Calculated properties

* orthorhombic perovskite calcium titanium trioxide: DFT (r2SCAN) shear modulus (VRH average) 112.9 GPa, aggregate Young's modulus Y (VRH) 282.9 GPa, Poisson's ratio (Hill) 0.253, polycrystalline longitudinal sound velocity 9.180 km s⁻¹, transverse wave speed c<sub>T</sub> in a polycrystalline solid 5.278 km s⁻¹; vs observed: shear modulus 104 GPa (perovskite, isotropic aggregate), Poisson's ratio 0.25 (perovskite), longitudinal speed of sound 8.84 km/s (perovskite, isotropic aggregate value), transverse speed of sound 5.07 km/s (perovskite, isotropic aggregate value)
* CuC<sub>2</sub>N<sub>3</sub> (copper(I) dicyanamide) (Cmcm), uniaxial strain ∥ [001]: -1%: HSE06+D3 cell length a 3.611 Å, cell parameter along the b axis 6.310 Å, cell parameter along the c axis 15.48 Å, ρ<sub>calc</sub> 2.441 g/cm3, avg. NN distance r<sub>NN</sub> 1.290 Å, shortest Cu nearest-neighbour distance 1.808 Å; vs observed: CuC2N3 (Cmcm): a = 3.563, b = 6.111, c = 15.259 Å (293 K, powder X-ray diffraction, on the paper's own axes)
* VPt2S6 (R-3), spins alternating (10-10) planes: DFT (r2SCAN) (remark: doubtful: it includes the strain energy of another functional's geometry) energy relative to the ferromagnetically initialized configuration -64.20 meV per V atom
* 4H-gallium monoselenide: rev-vdW-DF2 hole eff. mass (directional harmonic avg.) 0.193 m_e; vs observed: GaSe (P63mc): hole mass 1.33 m_e (film, 2 layers, in the basal plane, room-temperature ARPES)
* ThNa<sub>2</sub>Sb<sub>2</sub> (P-3m1): DFT (r2SCAN) E<sub>f</sub> -0.82 eV atom⁻¹
* Pd2AuTe6 (P-31m), P-31m order with 33% unlike pairs: WC (remark: doubtful: it includes the strain energy of another functional's geometry) configurational energy relative to the ordered P-31m structure containing 67% unlike pairs 6.050 meV atom⁻¹
* BaSBr (Immm): r2SCANh theoretical smallest direct gap 3.416 eV
* Ga<sub>4</sub>SbN<sub>3</sub> (P6<sub>3</sub>mc): GFN1-xTB (tight binding) bulk modulus 78 GPa
* TiVAs<sub>2</sub> (Pmc2<sub>1</sub>): hybrid DFT (HSE06) cell volume per atom 15.8 Å³/atom
* InTa<sub>8</sub> (I4/mmm): PET-OMat-S (machine-learned potential) bulk modulus 168 GPa
* Li<sub>2</sub>CsI<sub>3</sub> (P-4m2): DFT (PBEsol) E<sub>f</sub> -1.48 eV atom⁻¹
* Be<sub>2</sub>Cd<sub>3</sub>Te<sub>5</sub> (Imm2): PET-OMat-S (machine-learned potential) shear modulus (VRH average) 19.76 GPa, aggregate Young's modulus Y (VRH) 51.22 GPa, Poisson's ratio (Hill) 0.296, polycrystalline longitudinal sound velocity 3.535 km s⁻¹, transverse wave speed c<sub>T</sub> in a polycrystalline solid 1.902 km s⁻¹, Debye temperature from elastic constants 203.0 K